| Formula | Space group | Case | Theory | Remark | Result | experimental value |
|---|---|---|---|---|---|---|
| HfMoSe4 | C2/m | - | r²SCAN | - | density of states N(E) averaged over approximately EF ± 0.2 eV 0.296 states/eV per atom; DOS spin polarization near EF 91.51 %; largest single-site spin moment (m_max) 1.767 Bohr magnetons | - |
| Sc₂SbSe | R3̄m, rhombohedral | - | GGA-PBEsol | - | density of states N(E) averaged over approximately EF ± 0.2 eV 0.482 states/eV per atom; mean magnitude of the group velocity on the Fermi surface 4.830 10⁵ m/s; Hill-averaged shear modulus GH 45.82 GPa; polycrystalline Young's modulus (Hill) 115.3 GPa; C11 133.0 GPa; C12 39.54 GPa | - |
| Cl | P21/c | at 1.5 GPa | HSE06+D3 | - | computed minimum direct energy gap 4.217 eV | - |
| Rb₄OBrI | I4mm, tetragonal | - | GGA-PBEsol | - | Hill-averaged shear modulus GH 6.35 GPa; polycrystalline Young's modulus (Hill) 16.47 GPa; C11 30.22 GPa; C12 4.40 GPa; C13 6.39 GPa | - |
| NiSb2 | Pnnm | - | PET-OMAD-S (machine-learned potential) | - | bulk modulus K 92 GPa | - |
| Si₄CGe₃ | P4̄m2, tetragonal | - | GFN1-xTB (tight binding) | - | cell volume per atom 19 Å3/atom | - |
| BaCu₂Sn | R3̄m, rhombohedral | - | r²SCAN | - | density of states N(E) averaged over approximately EF ± 0.2 eV 0.341 states/eV per atom; mean magnitude of the group velocity on the Fermi surface 6.456 10⁵ m/s; intraband plasma frequency ωp (isotropic average) 4.229 eV; ωp (basal plane) 4.879 eV; ⟨ρλ⟩ (orientational average) 20.78 10⁻¹⁶ Ω m²; ab-plane ρ × λ 16.34 10⁻¹⁶ Ω m² | - |
| Sb2Se3 | P-3m1 | - | rev-vdW-DF2 | - | cell volume per atom 29 Å3/atom | Sb2Se3 (Pnma): volume = 27.09 Å³/atom (diffraction) |
| rock-salt SrO | Fm3̄m, cubic | - | GW (G0W0@LDA) | - | computed minimum direct energy gap 5.473 eV | smallest direct gap = 5.79 eV (at X, at an unstated temperature, by optical measurements, on a single crystal) |
| ordered Si₁.₅Ge₀.₅C | I4̄m2, tetragonal | (100)-plane biaxial strain: +1.5% | r²SCAN | - | cell volume per atom 13 Å3/atom | - |
| BaSrHf₃S₈ | Cm, monoclinic | - | DD-r2SCANH | - | computed band-gap energy 3.1 eV | - |
| Rb₂CdO₂ | I4/mmm, tetragonal | - | GGA-PBEsol | - | cell volume per atom 24 Å3/atom | - |
| NiMgGe | P4/nmm, tetragonal | - | DFT-LDA | doubtful: it includes the strain energy of another functional's geometry | E_form -0.4 eV per atom | - |
| YIrPO | P4/nmm, tetragonal | - | SevenNet-l3i5 (machine-learned potential) | - | softest optical mode frequency at q = 0 (negative if unstable) 15.02 cm-1 | - |
| Al₄BAs₃Sb₂ | Cm, monoclinic | keeping the Ga₄BAs₃Sb₂ lattice | r2SCAN+D3(BJ)+SOC | - | computed minimum direct energy gap 0.973 eV | - |
| Sn₅PbC₄Ge₂ | P1, triclinic | - | PET-MAD-S 1.6 (machine-learned potential) | - | S-wave velocity of the polycrystalline material 2.692 km/s; θD from elastic constants 328.3 K | - |